* BaAu2F12 (P-4m2): r2SCAN+rVV10 and r2SCAN dominant Raman mode frequency 595 cm⁻¹, percentage contribution of the strongest mode to the total integrated Raman intensity 33, absolute Raman efficiency of the dominant peak 500 ×10⁻⁹ per cm per sr, total Raman scattering efficiency 1500 ×10⁻⁹ per cm per sr, Tr(ε<sub>∞</sub>)/3 2.47
* orthorhombic Y<sub>2</sub>TiO<sub>5</sub>: r²SCAN dominant Raman mode frequency 798 cm⁻¹, percentage contribution of the strongest mode to the total integrated Raman intensity 18, absolute Raman efficiency of the dominant peak 160 ×10⁻⁹ per cm per sr, total Raman scattering efficiency 930 ×10⁻⁹ per cm per sr, Tr(ε<sub>∞</sub>)/3 4.13
* orthorhombic BaIn<sub>2</sub>Te<sub>2</sub>Se<sub>2</sub> (Cccm): r2SCAN+rVV10 and r2SCAN dominant Raman mode frequency 157 cm⁻¹, percentage contribution of the strongest mode to the total integrated Raman intensity 40, absolute Raman efficiency of the dominant peak 7500 ×10⁻⁹ per cm per sr, total Raman scattering efficiency 19000 ×10⁻⁹ per cm per sr, Tr(ε<sub>∞</sub>)/3 6.57
* hexagonal LaPd<sub>5</sub> (P6/mmm): r²SCAN dominant Raman mode frequency 102 cm⁻¹
* B3 beryllium selenide: r²SCAN dominant Raman mode frequency 496 cm⁻¹, percentage contribution of the strongest mode to the total integrated Raman intensity 100, absolute Raman efficiency of the dominant peak 240 ×10⁻⁹ per cm per sr, total Raman scattering efficiency 240 ×10⁻⁹ per cm per sr, Tr(ε<sub>∞</sub>)/3 5.57 [experimental value: electronic permittivity 6.1]
* barite-type barium tetrafluoroberyllate: r²SCAN dominant Raman mode frequency 574 cm⁻¹, percentage contribution of the strongest mode to the total integrated Raman intensity 23, absolute Raman efficiency of the dominant peak 6.4 ×10⁻⁹ per cm per sr, total Raman scattering efficiency 28 ×10⁻⁹ per cm per sr, Tr(ε<sub>∞</sub>)/3 2.21
* Hf2(PO4)2(SO4) (Cc): r²SCAN dominant Raman mode frequency 1117 cm⁻¹, percentage contribution of the strongest mode to the total integrated Raman intensity 7, absolute Raman efficiency of the dominant peak 17 ×10⁻⁹ per cm per sr, total Raman scattering efficiency 240 ×10⁻⁹ per cm per sr, Tr(ε<sub>∞</sub>)/3 2.69
* B-type Sc2O3 (C2/m): r²SCAN dominant Raman mode frequency 199 cm⁻¹, percentage contribution of the strongest mode to the total integrated Raman intensity 13, absolute Raman efficiency of the dominant peak 88 ×10⁻⁹ per cm per sr, total Raman scattering efficiency 690 ×10⁻⁹ per cm per sr, Tr(ε<sub>∞</sub>)/3 4.63 [experimental value: Sc2O3 (Ia-3): electronic permittivity 4 (from n squared)]
* zinc-blende mercury selenide (F-43m): r2SCAN+rVV10 dominant Raman mode frequency 121 cm⁻¹
* trigonal W<sub>3</sub>MoSe<sub>2</sub>S<sub>6</sub> (P3m1): r2SCAN+rVV10 and r2SCAN dominant Raman mode frequency 255 cm⁻¹, percentage contribution of the strongest mode to the total integrated Raman intensity 26, absolute Raman efficiency of the dominant peak 1200 ×10⁻⁹ per cm per sr, total Raman scattering efficiency 4600 ×10⁻⁹ per cm per sr, Tr(ε<sub>∞</sub>)/3 11.31
* GaSiPS (P3m1): r2SCAN+rVV10 and r2SCAN dominant Raman mode frequency 213 cm⁻¹, percentage contribution of the strongest mode to the total integrated Raman intensity 56, absolute Raman efficiency of the dominant peak 2700 ×10⁻⁹ per cm per sr, total Raman scattering efficiency 4900 ×10⁻⁹ per cm per sr, Tr(ε<sub>∞</sub>)/3 7.11
* monoclinic InAlTe<sub>3</sub> (Cc): r2SCAN+rVV10 and r2SCAN dominant Raman mode frequency 109 cm⁻¹, percentage contribution of the strongest mode to the total integrated Raman intensity 36, absolute Raman efficiency of the dominant peak 11000 ×10⁻⁹ per cm per sr, total Raman scattering efficiency 30000 ×10⁻⁹ per cm per sr, Tr(ε<sub>∞</sub>)/3 8.24
* hexagonal YZn<sub>5</sub> (P6/mmm): r²SCAN dominant Raman mode frequency 145 cm⁻¹
* La3AgSnSe7 (P63): r2SCAN+rVV10 and r2SCAN dominant Raman mode frequency 197 cm⁻¹, percentage contribution of the strongest mode to the total integrated Raman intensity 34, absolute Raman efficiency of the dominant peak 3800 ×10⁻⁹ per cm per sr, total Raman scattering efficiency 11000 ×10⁻⁹ per cm per sr, Tr(ε<sub>∞</sub>)/3 8.12
* rhombohedral KCd(NO<sub>2</sub>)<sub>3</sub> (R3): r²SCAN dominant Raman mode frequency 130 cm⁻¹, percentage contribution of the strongest mode to the total integrated Raman intensity 14, absolute Raman efficiency of the dominant peak 84 ×10⁻⁹ per cm per sr, total Raman scattering efficiency 620 ×10⁻⁹ per cm per sr, Tr(ε<sub>∞</sub>)/3 2.72
* orthorhombic Ag<sub>2</sub>SnSiS<sub>4</sub> (Pmn2<sub>1</sub>): r²SCAN dominant Raman mode frequency 389 cm⁻¹, percentage contribution of the strongest mode to the total integrated Raman intensity 14, absolute Raman efficiency of the dominant peak 1100 ×10⁻⁹ per cm per sr, total Raman scattering efficiency 7700 ×10⁻⁹ per cm per sr, Tr(ε<sub>∞</sub>)/3 7.19
* Sr3YRhO6 (R-3c): r²SCAN dominant Raman mode frequency 516 cm⁻¹, percentage contribution of the strongest mode to the total integrated Raman intensity 22, absolute Raman efficiency of the dominant peak 92 ×10⁻⁹ per cm per sr, total Raman scattering efficiency 410 ×10⁻⁹ per cm per sr, Tr(ε<sub>∞</sub>)/3 4.43
* LuBiO4 (C2/c): r²SCAN dominant Raman mode frequency 636 cm⁻¹, percentage contribution of the strongest mode to the total integrated Raman intensity 50, absolute Raman efficiency of the dominant peak 8300 ×10⁻⁹ per cm per sr, total Raman scattering efficiency 17000 ×10⁻⁹ per cm per sr, Tr(ε<sub>∞</sub>)/3 5.92
* tetragonal ZnInAlTe<sub>4</sub> (I-4): r2SCAN+rVV10 and r2SCAN dominant Raman mode frequency 103 cm⁻¹, percentage contribution of the strongest mode to the total integrated Raman intensity 34, absolute Raman efficiency of the dominant peak 5400 ×10⁻⁹ per cm per sr, total Raman scattering efficiency 16000 ×10⁻⁹ per cm per sr, Tr(ε<sub>∞</sub>)/3 8.03
* orthorhombic SrAu<sub>2</sub>GeSe<sub>4</sub> (I222): r2SCAN+rVV10 and r2SCAN dominant Raman mode frequency 188 cm⁻¹, percentage contribution of the strongest mode to the total integrated Raman intensity 57, absolute Raman efficiency of the dominant peak 11000 ×10⁻⁹ per cm per sr, total Raman scattering efficiency 19000 ×10⁻⁹ per cm per sr, Tr(ε<sub>∞</sub>)/3 7.50
* cubic ZrOSe (P2<sub>1</sub>3): r²SCAN dominant Raman mode frequency 145 cm⁻¹, percentage contribution of the strongest mode to the total integrated Raman intensity 33, absolute Raman efficiency of the dominant peak 1100 ×10⁻⁹ per cm per sr, total Raman scattering efficiency 3500 ×10⁻⁹ per cm per sr, Tr(ε<sub>∞</sub>)/3 8.21
* Ca2ZnP2 (Cmc21): r²SCAN dominant Raman mode frequency 159 cm⁻¹, percentage contribution of the strongest mode to the total integrated Raman intensity 18, absolute Raman efficiency of the dominant peak 380 ×10⁻⁹ per cm per sr, total Raman scattering efficiency 2100 ×10⁻⁹ per cm per sr, Tr(ε<sub>∞</sub>)/3 8.39
* monoclinic CaScAlSiO<sub>6</sub> (C2): r²SCAN dominant Raman mode frequency 324 cm⁻¹, percentage contribution of the strongest mode to the total integrated Raman intensity 12, absolute Raman efficiency of the dominant peak 14 ×10⁻⁹ per cm per sr, total Raman scattering efficiency 120 ×10⁻⁹ per cm per sr, Tr(ε<sub>∞</sub>)/3 3.17
* tetragonal zirconium germanate (ZrGeO<sub>4</sub>) (I4<sub>1</sub>/a): r²SCAN dominant Raman mode frequency 374 cm⁻¹, percentage contribution of the strongest mode to the total integrated Raman intensity 26, absolute Raman efficiency of the dominant peak 130 ×10⁻⁹ per cm per sr, total Raman scattering efficiency 500 ×10⁻⁹ per cm per sr, Tr(ε<sub>∞</sub>)/3 4.53